First-principles data

vdW-DF2 gives InAuAs₂ (No. 12) (biaxially strained by -0.8% in the (001) plane) a theoretical Eg of 0.00 eV.

hybrid DFT (HSE06) predicts that Hf₄Ru₅Zn (No. 123) (P = 5 GPa) has a theoretical Eg of 0.00 eV.

DFT (LDA) predicts that ordered Cs₀.₅Rb₀.₅AuS₀.₅Se₀.₅ (No. 38) has a theoretical Eg of 1.37 eV.

hybrid DFT (HSE06) predicts that Tl₂PdF₃Br (No. 38) (sheared by +6.75% between the [001] and [100] axes) has a theoretical Eg of 2.91 eV.

DFT (r2SCAN) gives ordered Hf₀.₂₅Ti₀.₂₅Zr₀.₅TaGe (No. 99) (uniaxially strained by +2% along [100]) a theoretical Eg of 0.00 eV.

hybrid DFT (HSE06) predicts that Sc₅SeO₄ (No. 166) has a theoretical Eg of 0.00 eV.

OFR2 predicts that Mg3IrO6 (R-3) (+1% biaxial strain in the (0001) plane) has a theoretical Eg of 0.00 eV.

PBE0 predicts that Ba₂TlO₃F (No. 129) has a theoretical Eg of 1.82 eV.

DFT (LDA) predicts that ordered Ba₀.₅Sr₀.₅S₀.₅Te₀.₅ (No. 160) has a theoretical Eg of 1.48 eV.

r2SCAN+D4 predicts that C₁₈H₁₀Cl₂O₂S₂ (No. 2) (P = 8 GPa) has a theoretical Eg of 1.14 eV. As measured, C18H10Cl2O2S2 (P-1) at ambient pressure has an optical gap of 2.08 eV (295 K, optical spectroscopy).

rev-vdW-DF2 gives ScGe₃BiTe₆ (No. 160) (P = 6 GPa) a theoretical Eg of 0.00 eV.

hybrid DFT (HSE06) gives TaAs₂ (tantalum diarsenide) (No. 12) (uniaxially strained by -3% along [010]) a theoretical Eg of 0.00 eV.

DFT (PBEsol) predicts that ordered In₀.₂₅Ga₀.₇₅N (No. 25) has a theoretical Eg of 0.87 eV. When In0.25Ga0.75N (alloy, P63mc) is measured, the band gap is 2.55 eV (film, 105 nm, 295 K, optical transmission).

GW (G0W0@HSE06) gives Hf₂Ni₂GaBi (No. 115) a theoretical Eg of 0.72 eV.

hybrid DFT (HSE06) gives ordered Cd₀.₂₅Hg₀.₇₅S₀.₅Te₀.₅ (No. 160) (uniaxially strained by +1% along [11̄00]) a theoretical Eg of 0.00 eV.

DFT (PBEsol) predicts that arsenopyrite-type rhodium diantimonide (uniaxially strained by +2.4% along [100]) has a theoretical Eg of 0.00 eV.

M08-HX gives PS₂ (No. 12) a theoretical Eg of 3.10 eV.

N12-SX gives WMo₂Se₄Te₂ (No. 156) a theoretical Eg of 0.90 eV.

hybrid DFT (HSE06) gives Ta₂VO₆ (No. 136) (biaxially strained by +1% in the (001) plane) (remark: not the ground state) a theoretical Eg of 1.07 eV.

hybrid DFT (HSE06) gives CdS (cadmium monosulfide) (No. 160) (P = 3 GPa) a theoretical Eg of 2.27 eV. As measured, CdS (greenockite, P63mc) at ambient pressure has a band gap of 2.4 eV.

hybrid DFT (HSE06) gives YSc₂BN₄ (No. 47) a theoretical Eg of 0.88 eV.

rev-vdW-DF2 gives ordered SbScSe₁.₅Te₁.₅ (No. 160) (biaxially strained by -1.5% in the (0001) plane) a theoretical Eg of 0.18 eV.

DD-RSH-CAM gives monoclinic yttrium sesquioxide (P = 20 GPa) a theoretical Eg of 7.13 eV. In the lab, Y2O3 (cubic, Ia-3) at ambient pressure shows a band gap of 5.6 eV.

hybrid DFT (HSE06) predicts that Ni3CuSn3 (Cm) has a theoretical Eg of 0.00 eV.